PET-OMat-S (machine-learned potential) run on CsKGe2P2 (P3m1) finished: bulk modulus B0 = 32 GPa
DFT (PBEsol) run on HfTi₂PdNi₃P₄ (#6) finished: bulk modulus B0 = 176 GPa
DFT (PBEsol) run on Sc₂HfPd intermetallic (#123) finished: bulk modulus B0 = 97 GPa
vdW-DF2 run on yttrium platinum phosphide (YPtP) (#187) finished: bulk modulus B0 = 105 GPa
AM05 run on lithium scandium rhodium antimonide (LiScRhSb) (#216) finished: bulk modulus B0 = 118 GPa
r2SCAN meta-GGA run on iron nitride (FeN) (#139) finished: bulk modulus B0 = 197 GPa; vs experimental value: FeN (P63/mmc): bulk modulus = 185 GPa (single crystal, single-crystal synchrotron XRD in a diamond anvil cell)
optPBE-vdW run on Ti₃Te₂Se (#155) finished: bulk modulus B0 = 91 GPa
MACE-MPA-0 (machine-learned potential) run on CsLiTlBi intermetallic (#160) finished: bulk modulus B0 = 15 GPa